Compound, Symmetry, Case, Functional, Remark, Result, experiment
Hf₂IrSi₂, P4/mbm, -, r2SCAN meta-GGA, -, lattice parameter along the a axis 6.224 Å; lattice parameter c 4.159 Å; mass per unit volume 12.48 g/cc; average nearest-neighbor distance ⟨d_NN⟩ 2.515 Å; smallest first-neighbour distance of hafnium 2.705 Å; maximum first-shell Hf–neighbour separation r_max 3.272 Å, -
Fe2Pt3Pd7, C2/m, -, DFT-LDA, -, N(E) within ~0.4 eV of E_F 1.130 states/eV per atom; spin polarisation in the vicinity of the Fermi level -23.48 %; maximum site-projected spin moment 3.135 μB, -
IrNi₃Cu₄, Cmm2, -, r2SCAN meta-GGA, -, mean atomic volume 11.6 A^3/atom, -
Ti₂V₂C₃, R3̄m, -, PET-OMat-S (machine-learned potential), doubtful: the cell is unstable against strain in DFT, elastic modulus C44 37.13 GPa; Hill-averaged Poisson ratio 0.337; polycrystalline P-wave velocity 7.478 km/s; transverse wave speed c_T in a polycrystalline solid 3.706 km/s; θ_D^el 561.6 K, -
delafossite ScCuO₂, R3̄m, -, DFT (PBEsol), -, calculated E_gap 2.21 eV, "optical gap 3.88 eV (3-layer polytype, powder, UV-vis absorption spectra)"
Fe₉Al₂Ge, P3̄m1, -, r2SCAN meta-GGA, -, mean atomic volume 12.1 A^3/atom, -
BaLa₂O₄, Cmcm, "uniaxial [100] strain of +1.5%, laterally clamped", r2SCAN0, -, calculated E_g^dir 5.134 eV, -
Pt₃Ni, P4/mmm, -, WC, -, magnetic moment 0.37 μ_B/atom, -
Ir3AgCu4, Pmm2, -, DFT (PBEsol), -, mass per unit volume 14.73 g/cc; average nearest-neighbor distance ⟨d_NN⟩ 2.559 Å; lattice parameter along the a axis 2.672 Å; unit-cell parameter b 7.547 Å; lattice parameter c 5.247 Å; ⟨d⟩ from the Ir site to its 12 NNs 2.655 Å, -
Ca4CoNi3Ga8, Cm, -, DFT-LDA, -, calculated E_gap 0.00 eV, -
CdMgZn₃O₅, P1, uniaxially strained by -2.4% along [010], HSE06 hybrid DFT, -, mean atomic volume 12.7 A^3/atom, -
Ba₂NiO₃F, P4/nmm, -, HSE06 hybrid DFT, -, transverse wave speed c_T in a polycrystalline solid 2.519 km/s; θ_D^el 337.5 K, -
HfCoGe, Pnma, +0.5% uniaxial strain along [010], BEEF-vdW, -, mean atomic volume 15.3 A^3/atom, -
Mn₄AgC₂As, P6̄m2, -, HISS, -, calculated E_gap 0.00 eV, -
Sc₂Au₂Zn₃, C2/m, -, DFT (PBEsol), -, formation energy from the elements -0.55 eV/atom, -
nickel carbide, P6₃22, -, OFR2, -, N(E) within ~0.2 eV of E_F 0.648 states/eV per atom, -
InBiS2, R-3m, +1.6% biaxial strain in the (0001) plane, optPBE-vdW, -, mean atomic volume 27.4 A^3/atom, -
Fe2PtPd3Ir2, Pmmm, -, DFT (PBEsol), -, magnetic moment 1.00 μ_B/atom, -
MgScAg₂, P4/mmm, -, PET-OMat-S (machine-learned potential), -, B_0 66 GPa, -
ScTiMn4, F-43m, spins up-up-down-down, WC, doubtful: it includes the strain energy of another functional's geometry, energy difference ΔE with respect to the FM-initialised solution 6.277 meV per Mn atom, -
TiNi5Cu2, I4/mmm, -, GAM, "doubtful: the average over energy may be far from the value at the Fermi level itself, and can even change the other way", N(E) within ~0.2 eV of E_F 0.656 states/eV per atom, -
Ba₂CaB₂O₆, R3̄m, -, r2SCAN meta-GGA, -, formation energy from the elements -3.07 eV/atom, -
La₂Bi₂In₂O, I4/mmm, -, DFT (PBEsol), -, mean atomic volume 28.3 A^3/atom, -
hexagonal C40 titanium disilicide, -, -, r2SCAN meta-GGA, -, lattice parameter along the a axis 4.705 Å; lattice parameter c 6.561 Å; mass per unit volume 4.120 g/cc; average nearest-neighbor distance ⟨d_NN⟩ 2.564 Å; smallest first-neighbour distance of titanium 2.586 Å; maximum first-shell Ti–neighbour separation r_max 2.758 Å, "TiSi2 (Fddd): density 4.07 g/cm³; TiSi2 (P6422): a = 4.69, c = 6.49 Å (film, Bragg-Brentano X-ray diffraction)"